First-principles data

[DFT-PBEsol] yttrium scandium indium nitride (YScInN3) in P3m1, -3% [0001] uniaxial strain, lateral dimensions fixed: ε(0) = 39.5
[DFT-PBEsol] CaMg2Sb2 in P-3m1, -1.5% biaxial strain in the (0001) plane: volume = 27.3 Å³ per atom [experiment: unstrained CaMg2Sb2 (P-3m1): volume = 28.51 Å³/atom (diffraction)]
[rev-vdW-DF2] TaZrCSi in R3m: electronic density of states near the Fermi level (within about 0.2 eV) = 0.644 states/eV per atom, mean magnitude of the group velocity on the Fermi surface = 4.040 10⁵ m/s
[DFT (LDA)] YGaN2 in P-4m2: hole conductivity effective mass (directional harmonic mean) = 1.339 m0
[WC] MnBi2S4, sheet: E_vac − E_VBM = 5.46 eV
[HSEsol] MgSiN2 in P3m1: calculated smallest valence-to-conduction band gap at the same k-point = 2.723 eV [experiment: MgSiN2 (Pna21): smallest direct gap = 6.35 eV (film, optical transmittance)]
[GFN1-xTB (tight binding)] ordered GaAs0.5P0.5 in P3m1: volume = 23.2 Å³ per atom
[DFT-PBE] La2NiIn5Ga5 in I-4m2, -0.8% biaxial strain in the (001) plane: (001) out-of-plane strain = 0.589 %
[GW (G0W0@PBEsol)] carbon dioxide in P6_222: calculated electronic band gap = 9.32 eV
[DFT-PBEsol] bismuth aluminum sulfide (BiAlS3) in P2_1/m: electron effective mass = 0.41 m0
[DFT-PBEsol] Sr2OBr2 in Cmmm: volume = 25.9 Å³ per atom
[DFT-PBE] GaInSbAs in R3m: formation energy from the elements = -0.13 eV atom⁻¹
[DFT-PBEsol] fluorite-type PtAl2 in Fm-3m: a = 5.905 Å, density = 8.034 g/cm³, average nearest-neighbor distance = 2.557 Å [experiment: a = 5.92 Å (cF12), density = 7.963 g/cm³ (X-ray)]
[DFT (LDA)] SnV4Ge5 in I-4 (remark: doubtful: it includes the strain energy of another functional's geometry): formation energy from the elements = 0.16 eV atom⁻¹
[DFT-PBEsol] HfSiW2O10 in Pmm2: formation energy from the elements = -2.39 eV atom⁻¹
[DFT (r2SCAN)] ZrMo5N6 in C2/m: electronic density of states near the Fermi level (within about 0.4 eV) = 0.378 states/eV per atom
[GFN1-xTB (tight binding)] Nb2SSe3 in P3m1: frequency of the lowest Γ-point optical mode (negative values denote imaginary frequencies) = -37.26 cm⁻¹
[MACE-MPA-0 (machine-learned potential)] strontium metagermanate in R32, at a pressure of 15 GPa: volume = 12.0 Å³ per atom [experiment: SrGeO3 (C2/c) at ambient pressure: volume = 15.91 Å³/atom (293 K, diffraction)]
[DFT (r2SCAN)] yttrium scandium indium nitride (YSc4InN6) in Cm, -3% uniaxial strain parallel to [010]: a = 10.37 Å, b-axis length = 4.475 Å, unit cell dimension c = 6.579 Å, density = 5.366 g/cm³, average nearest-neighbor distance = 2.226 Å, shortest N–X distance (X in the first shell) = 2.200 Å
[DFT (r2SCAN)] Sr2RuO2S2 in Imm2: volume = 18.3 Å³ per atom
[DFT-PBEsol] ZrSi4C5 in P3m1: density = 3.841 g/cm³, average nearest-neighbor distance = 1.918 Å, a = 3.154 Å, unit cell dimension c = 13.23 Å, mean distance between the zirconium site and the 4 closest atoms = 2.122 Å
[DFT-PBE] Tl2LiInCl6 in P-3m1, at 6 GPa: volume = 22.4 Å³ per atom
[DFT-PBE] rock-salt indium mononitride: shear modulus (VRH average) = 95.23 GPa, Young's modulus E in the Hill approximation = 238.2 GPa, C11 = 251.8 GPa, C12 = 113.2 GPa, C44 = 117.8 GPa, Poisson's ratio (Hill) = 0.251
[PET-MAD-S 1.6 (machine-learned potential)] titanium niobium tungsten carbide (TiNb3WC5) in R3m: frequency of the lowest Γ-point optical mode (negative values denote imaginary frequencies) = 73.25 cm⁻¹